First-principles data

As measured, unstrained Cu2ZnGeS4 (I-4) has a refractive index of 2.65 (at 886 nm, variable-angle spectroscopic ellipsometry). DFT-HSE06 predicts that kesterite Cu2ZnGeS4 (I-4, no. 82) (uniaxial [110] strain of -1%) has an onset of strong absorption (10 per μm) of 2.671 eV, a reflectance at 589 nm of 25.63 %, a refractive index at 589 nm of 3.045, an extinction coefficient at 589 nm of 0.122, a refractive index at 193 nm of 2.511 and an extinction coefficient at 193 nm of 1.318.

DFT-HSE06 predicts that orthorhombic ZnNi5 (Cmmm, no. 65) has a density of states within about 0.2 eV of the Fermi level of 0.338 states/eV per atom, a spin polarisation near the Fermi level of -43.19 % and a largest spin moment on one atom of 0.790 μB.

HSE06+D3 predicts that monoclinic SeBr3 (Cm, no. 8) (at 1 GPa) has a volume of 30.5 Å³ per atom.

PET-OMat-S (machine-learned potential) gives rhombohedral MnPd2Al4 (R-3m, no. 166) a volume of 15.2 Å³ per atom.

DFT-r2SCAN predicts that trigonal TiGe2O6 (P-31m, no. 162) (using the ZrGe2O6 cell parameters) has an elastic constant C33 of 267.7 GPa, an elastic constant C44 of 122.0 GPa, a Poisson's ratio (Hill average) of 0.214, a longitudinal speed of sound in a polycrystal of 7.933 km/s, a transverse speed of sound in a polycrystal of 4.783 km/s and an elastic Debye temperature of 719.3 K.

DFT-r2SCAN predicts that Cu2Mo2O7 (P-1) (remark: doubtful) has a mean electron effective mass of 3.95 electron masses.

DFT (LDA) predicts that trigonal Ti6CO2 (P-31m, no. 162) has a volume of 11.8 Å³ per atom.

DFT-HSE06 predicts that trigonal Al6AsN5 (P31m, no. 157) has a theoretical smallest direct gap of 4.011 eV.